Calculated properties

Formula & Symmetry & System & Theory & Remark & Result & experiment \\
\hline
rhombohedral AgBiSe₂ & - & +1.6% biaxial strain in the (10-10) plane, other dimensions held & DFT-PBE & - & energy relative to the unstrained structure 4.140 meV/atom; average of the two in-plane principal stresses (tension taken as positive) 1.769 GPa & - \\
Ta₃NbSe₁₀ & No. 6 & - & DFT-PBEsol & - & avg. 1NN shell distance (Se site) 2.648 Å & - \\
Fe₃PdPtNi & No. 99 & - & DFT-PBE & not the ground state & DOS within ~0.2 eV of E_F 1.010 states/eV per atom; spin polarization P close to the Fermi level -70.21 %; largest local magnetic moment (spin contribution) 2.988 μB & - \\
cristobalite-type BPO4 & I-4 & +0.75% biaxial strain in the (001) plane & HSE06@PBE & - & theoretical band gap E_g 9.5 eV & - \\
Pb₂HfTiO₆ & No. 99 & - & MACE-MPA-0 (machine-learned potential) & without LO-TO splitting & highest-frequency Γ mode without LO–TO splitting 720 cm^-1 & - \\
MoReTe₄ & No. 187 & - & DFT-PBE & - & DOS within ~0.2 eV of E_F 0.563 states/eV per atom; spin polarization P close to the Fermi level 26.99 %; largest local magnetic moment (spin contribution) 0.475 μB & - \\
WCr₃O₈ & No. 6 & -1% biaxial strain in the (001) plane & MACE-MPA-0 (machine-learned potential) & - & energy relative to the unstrained structure 1.331 meV/atom; average of the two in-plane principal stresses (tension taken as positive) -1.871 GPa & - \\
Sr₂NCl & No. 166 & -3% biaxial strain in the (0001) plane & LAK & - & V/N 22 Å3/atom & unstrained Sr2NCl (R-3m): volume 22.81 Å³/atom (diffraction) \\
Li₂SrSnS₄ & No. 121 & +2.4% uniaxial strain along [100] & PBE+D3(BJ) & doubtful & electron effective mass 0.80 m_e & - \\
GeS & - & sheet, +0.75% biaxial strain in its plane & DFT-PBE & - & EA 3.3 eV & - \\
Al8P3As5 & P2 & - & DFT (r2SCAN) & - & mean Al-site bond distance (CN = 4) 2.425 Å & - \\
fct CoPt & - & - & DFT (LDA) & - & net magnetic moment μ 1.1 μB/atom & net moment 1.2 μB/atom \\
zinc-blende InSb & - & - & MACE-MPA-0+D3(BJ) (machine-learned potential) & - & bulk modulus B_0 45 GPa & bulk modulus 46.6 GPa (293 K) \\
GeSi₃C₃Sn & No. 6 & +1.5% uniaxial strain along [001] & DFT (LDA) & - & DOS within ~0.4 eV of E_F 0.110 states/eV per atom; energy relative to the unstrained structure 2.511 meV/atom; uniaxial stress (tension positive) 3.918 GPa & - \\
KSnSb & No. 186 & - & DFT-PBEsol & - & E_form -0.3 eV per atom & - \\
rock-salt HfC & Fm-3m & +0.5% biaxial strain in the (001) plane & DFT-PBE & - & theoretical band gap E_g 0.0 eV & - \\